DFT results

r2SCAN+D3(BJ) run on Pt3S3TeSe2 [Cm] finished: volume = 20.9 Å³/atom
r2SCAN+rVV10 run on SnGeSe2 [P21/c] finished: volume = 25.6 Å³/atom
DFT-HSE06 run on Sc5AgS8 [F-43m] finished: volume = 22.1 Å³/atom
r2SCAN+SOC run on La4RuAu3 [Pmm2] finished: volume = 26.5 Å³/atom
MACE-MPA-0 (machine-learned potential) run on SnGeSeTe [Cc] finished: volume = 28.9 Å³/atom
DFT-r2SCAN run on Mg2TaPd9 [P4/mmm] finished: volume = 15.2 Å³/atom
DFT-r2SCAN run on La4Zn3Ga [R-3m] finished: volume = 26.5 Å³/atom
GAM run on In3Ga2As2PSb2 [C2] finished: volume = 30.3 Å³/atom
DFT-PBEsol run on Ag3O [P-31m] finished: volume = 14.8 Å³/atom; vs expt.: volume 15.16 Å³/atom (diffraction)
DFT-r2SCAN run on In4GaScN6 [Pmm2] finished: volume = 14.7 Å³/atom
DFT-PBEsol run on Hf2Rh2Au [P4/mbm] finished: volume = 17.3 Å³/atom
DFT-PBEsol run on Zn2In3MnS8 [R-3m] finished: volume = 20.2 Å³/atom
DFT-r2SCAN run on molybdenum diarsenide (MoAs2) [Cmc21] finished: volume = 17.1 Å³/atom; vs expt.: MoAs2 (C2): volume 16.77 Å³/atom (diffraction)
DFT (LDA) run on TaNbPd6 [P-6m2] finished: volume = 14.7 Å³/atom
PET-OMat-S+D3(BJ) (machine-learned potential) run on CaMgF4 [I41md] finished: volume = 13.5 Å³/atom
DFT-PBEsol run on IrBiP [P21/c] finished: volume = 19.6 Å³/atom
SevenNet-l3i5 (machine-learned potential) run on Cd4FeOTe2Se2 [C2] finished: volume = 27.4 Å³/atom
MACE-MPA-0 (machine-learned potential) run on Ba2MgAl2As4 [C2/m] finished: volume = 26.2 Å³/atom
PET-MAD-S 1.6 (machine-learned potential) run on hafnium disulfide (HfS2) [Fd-3m] finished: volume = 23.1 Å³/atom
DFT-PBEsol run on BaAu3Ga2 [P6/mmm] (remark: doubtful: it relaxed to a cell whose proportions differ from the given one's by over 8%) finished: volume = 21.0 Å³/atom
PET-OMat-S+D3(BJ) (machine-learned potential) run on Cu4CoSi2S7 [C2] (remark: not the ground state) finished: volume = 17.1 Å³/atom
BLYP run on magnesium telluride (MgTe) [Pmmn] finished: volume = 39.0 Å³/atom; vs expt.: MgTe (P63mc): volume 32.42 Å³/atom (diffraction)
DFT-PBEsol run on Ba4Na4SeS3F4 [I4mm] finished: volume = 22.3 Å³/atom
DFT-r2SCAN run on FeCo4Ni2Pd [Pm] finished: volume = 11.5 Å³/atom
DFT-PBEsol run on SrPtGe3 [I4mm] finished: volume = 20.3 Å³/atom
HSE06+D3(BJ) run on PtSTe [Cm] finished: volume = 21.4 Å³/atom
DFT-PBEsol run on Cs2GeF2Br4 [I4/mmm] finished: volume = 31.5 Å³/atom
DFT-HSE06 run on Ba3PbCa4Te8 [I4/mmm] finished: volume = 37.3 Å³/atom
DFT-r2SCAN run on Zr5Ga3 [I4/mcm] finished: volume = 20.0 Å³/atom
rev-vdW-DF2 run on Al4Si4TeSe3 [Pm] finished: volume = 24.6 Å³/atom
DFT-r2SCAN run on AuCuIn [I4/mmm] finished: volume = 17.8 Å³/atom
PET-OMAD-S (machine-learned potential) run on NbRh5 [Cmmm] finished: volume = 14.0 Å³/atom